Calculated properties

K$_3$SrV$_3$O$_3$H$_9$F$_{23}$ in P3 by HSE06 => calculated E$_{gap}$ 5.3 eV
calcium cyanamide in R-3m by GW (G0W0@r²SCAN) => calculated E$_{gap}$ 5.9 eV
PbF$_3$ in Fm-3m by HSE06 => calculated E$_{gap}$ 0.0 eV
Cu6ThO8 in Fm-3m by r²SCAN => calculated E$_{gap}$ 0.6 eV
RaRhCuH6 in Cmcm by r²SCAN => calculated E$_{gap}$ 0.8 eV
FrRb$_2$As in Fm-3m by HSE06 => calculated E$_{gap}$ 0.9 eV
Mg$_{10}$Mn$_2$V$_3$O$_{15}$ in Cm by r²SCAN+U => calculated E$_{gap}$ 2.4 eV
Au$_4$Bi$_2$S in Pm by r²SCAN+rVV10 => calculated E$_{gap}$ 0.0 eV
AgHgF$_2$ in I4/mmm by GW (G0W0@r²SCAN) => calculated E$_{gap}$ 1.4 eV
Sn$_4$SiO$_{10}$ in P2$_1$ by r²SCAN+rVV10 => calculated E$_{gap}$ 2.0 eV
Ti$_2$CS in P6$_3$/mmc by r²SCAN => calculated E$_{gap}$ 0.0 eV; vs observed: band gap 0 eV (MAX phase, a metal, no gap)
magnesium telluride in P6$_3$/mmc by HSE06 => calculated E$_{gap}$ 1.6 eV; vs observed: MgTe (F-43m): band gap 3.5 eV (quoted in the Experimental column of Table 1)
Ge$_2$V$_3$S$_6$ in R-3 by HSE06 => calculated E$_{gap}$ 2.3 eV
Re2Si in Pnma by r²SCAN => calculated E$_{gap}$ 0.0 eV
HfV2Co in P3m1 by r²SCAN => calculated E$_{gap}$ 0.0 eV
ZnGa2As2 in P63/mmc by r²SCAN+rVV10 => calculated E$_{gap}$ 0.0 eV